Calculated properties

1. marcasite-type FeSe2 in Pnnm, +1% uniaxial strain along [001]: GW (G0W0@PBE) computed VBM–CBM gap 0.67 eV; vs observed: unstrained FeSe2 (orthorhombic, Pnnm): band gap 1.0 eV
2. beta-cristobalite SiO₂ in I4̄2d: GW (G0W0@PBE) computed VBM–CBM gap 9.03 eV; vs observed: SiO2 (α-quartz, P3121): band gap 8.9 eV
3. rock-salt NaBr in Fm-3m: DFT (LDA) computed VBM–CBM gap 4.10 eV; vs observed: band gap 7.1 eV
4. L12 TiPd₃, ε_[001] = -1.6%, uniaxial: DFT (LDA) computed VBM–CBM gap 0.00 eV
5. cubic perovskite CsCdBr₃: DFT-r2SCAN computed VBM–CBM gap 1.40 eV; vs observed: CsCdBr3 (P63/mmc): optical gap 4.1 eV (experimental value quoted from earlier work)
6. half-Heusler LiZnP: AM05 computed VBM–CBM gap 1.23 eV; vs observed: band gap 2.04 eV (half-Heusler)
7. VWCN in P3m1: DFT (LDA) computed VBM–CBM gap 0.00 eV
8. CdZnS₂ in P4̄m2: RPBE computed VBM–CBM gap 1.42 eV
9. RbCaSb in P4/nmm: DFT-HSE06 computed VBM–CBM gap 2.26 eV
10. CsHgF3 in Pm-3m, on the lattice of CsCdF3: DFT-r2SCAN computed VBM–CBM gap 1.06 eV
11. InScN₂ in P3m1, in the InAlN₂ lattice: GW (G0W0@PBE) computed VBM–CBM gap 2.70 eV
12. rhombohedral BaTiO₃ in R3m, +1.5% isotropic strain within the (0001) plane: TPSS computed VBM–CBM gap 2.63 eV; vs observed: BaTiO3 (perovskite): band gap 3.2 eV (approximate, undoped)